r2SCAN gives La2Ni2I (C2/m) an E_form of -0.78 eV/atom.
r2SCAN gives Al3C3Mg3N (P3m1) an E_form of -0.32 eV/atom.
r²SCAN+rVV10 predicts that BiISe (Pmmn) has an E_form of -0.45 eV/atom. Measurements on BiISe (Pnma) find a formation enthalpy of -103 kJ/mol (at 298 K, by electromotive force measurements).
r2SCAN gives HNaS (R3m) an E_form of -0.82 eV/atom. When HNaS (R-3m) is measured, the formation enthalpy is -56.76 kcal/mol.
r²SCAN+rVV10 gives RbAgSe (Pnma) an E_form of -0.74 eV/atom.
r2SCAN gives LiRuSc2 (Fm-3m) an E_form of -0.34 eV/atom.
vdW-DF-cx gives LiSn2Sb2 (R-3m) an E_form of -0.16 eV/atom.
r²SCAN+rVV10 predicts that C2Zn (P-3m1) has an E_form of 0.06 eV/atom.
r2SCAN gives Br4Hg2O5Sb4 (C2) an E_form of -1.05 eV/atom.
r2SCAN gives AlReSi (Ibam) an E_form of -0.49 eV/atom.
r2SCAN gives LiNiSb2 (P-3m1) an E_form of -0.38 eV/atom.
r²SCAN+rVV10 gives KPS4Zn (I-4) an E_form of -0.81 eV/atom.